r2SCAN+U+rVV10 predicts that alpha-CrPO4 has a volume of 11.8 Å³/atom. Experimentally, it has a volume of 11.74 Å³/atom (diffraction).
r2SCAN meta-GGA predicts that NaLiHgS2 (P3m1) has a volume of 20.7 Å³/atom.
r2SCAN meta-GGA predicts that AuPdRbCl4 (P-1) has a volume of 30.8 Å³/atom.
r2SCAN meta-GGA gives FePO4 (Pna21) a volume of 19.0 Å³/atom. As measured, FePO4 (P3121) has a volume of 13.73 Å³/atom (diffraction).